## ZnGeWO6 in P312
DFT-r2SCAN results
average volume per atom: 10.0 Å³ per atom

## tetragonal Li2CaSiS4 in I-42m
r2SCAN+rVV10 results
average volume per atom: 19.1 Å³ per atom

## monoclinic K4Ga2O3(O2)2 in C2
DFT-r2SCAN results
average volume per atom: 16.5 Å³ per atom

## monoclinic CsKSr2Mg8Al6Si2N16 in P2/m
DFT-r2SCAN results
average volume per atom: 12.5 Å³ per atom

## orthorhombic lanthanum actinium gallium nitride (LaAc2GaN3) in Cmc21
DFT-r2SCAN results
average volume per atom: 20.2 Å³ per atom

## Fe2Au in I4/mmm
DFT-r2SCAN results
average volume per atom: 14.0 Å³ per atom

## rhombohedral copper niobium molybdenum selenide (Cu4Nb4Mo3Se14) in R-3
r2SCAN+rVV10 results
average volume per atom: 19.1 Å³ per atom

## orthorhombic nickel silicide (NiSi) in Cmcm
DFT-r2SCAN results
average volume per atom: 12.2 Å³ per atom
expt.: NiSi (Pnma): volume = 12.15 Å³/atom (diffraction)

## Ti7Al13 in P4/mmm
DFT-r2SCAN results
average volume per atom: 15.9 Å³ per atom

## trigonal tin germanide (SnGe8) in P-3
r2SCAN+rVV10 results
average volume per atom: 23.8 Å³ per atom

## LiB20N20 in P2/m
r2SCAN+D4 results
average volume per atom: 8.5 Å³ per atom

## rhombohedral cadmium gallium oxide (Cd10Ga3O16) in R-3m
DFT-r2SCAN results
average volume per atom: 12.9 Å³ per atom

## orthorhombic Ce3Zr9C8N4 in Pmm2
DFT-r2SCAN results
average volume per atom: 13.8 Å³ per atom

## La7Cu16AuO32 in P1
r2SCAN+U results
average volume per atom: 11.9 Å³ per atom

## triclinic gadolinium titanium oxide (Gd8Ti7O24) in P-1
DFT-r2SCAN results
average volume per atom: 11.9 Å³ per atom

## hexagonal scandium hafnium oxide (Sc2Hf3O3) in P63/mmc
DFT-r2SCAN results
average volume per atom: 14.1 Å³ per atom

## rhombohedral sodium bismuth niobium oxide (Na8Bi3Nb5O24) in R3
DFT-r2SCAN results
average volume per atom: 13.4 Å³ per atom

## monoclinic lithium tantalum nitride (Li7Ta11N16) in P2/c
DFT-r2SCAN results
average volume per atom: 9.8 Å³ per atom

## tetragonal Ta2Ni5Pd intermetallic in P4/mmm
DFT-PBEsol results
average volume per atom: 12.5 Å³ per atom

## Ba4AgAsSe2 in P4/mmm
r2SCAN+rVV10 results
average volume per atom: 36.8 Å³ per atom

## monoclinic copper scandium titanium oxide (CuScTi12O26) in C2/m
r2SCAN+U results
average volume per atom: 11.5 Å³ per atom

## Ba3SnS5 in I4/mcm
DFT-r2SCAN results
average volume per atom: 28.9 Å³ per atom

## omeiite (OsAs2)
r2SCANh results
average volume per atom: 16.9 Å³ per atom
expt.: volume = 16.66 Å³/atom (298 K, diffraction)

## monoclinic Mg2NiCuZn2 intermetallic in C2/m
DFT-HSE06 results
average volume per atom: 15.0 Å³ per atom

## EuMg7Ga8Al8O32 in C2
DFT-r2SCAN results
average volume per atom: 9.9 Å³ per atom

## triclinic Zn30OTe24S5 in P1
HSEsol results
average volume per atom: 25.7 Å³ per atom

## orthorhombic Y2CoCuGa2 intermetallic in Pmc21
DFT-r2SCAN results
average volume per atom: 18.6 Å³ per atom

## triclinic yttrium gold gallium oxide (Y16AuGa15O48) in P-1
r2SCANh results
average volume per atom: 11.0 Å³ per atom

## monoclinic magnesium hafnium sulfide (MgHf7S12) in C2/m, treated as non-magnetic
DFT-r2SCAN results
average volume per atom: 20.2 Å³ per atom

## orthorhombic zinc oxide (ZnO) in Cmmm
DFT-r2SCAN results
average volume per atom: 11.2 Å³ per atom
expt.: ZnO (P63mc): volume = 11.90 Å³/atom (293 K, diffraction)

## orthorhombic LaPd intermetallic in Cmcm
DFT-r2SCAN results
average volume per atom: 25.6 Å³ per atom

## Na2ZnSi5 in I-42d
r2SCAN+rVV10 results
average volume per atom: 18.8 Å³ per atom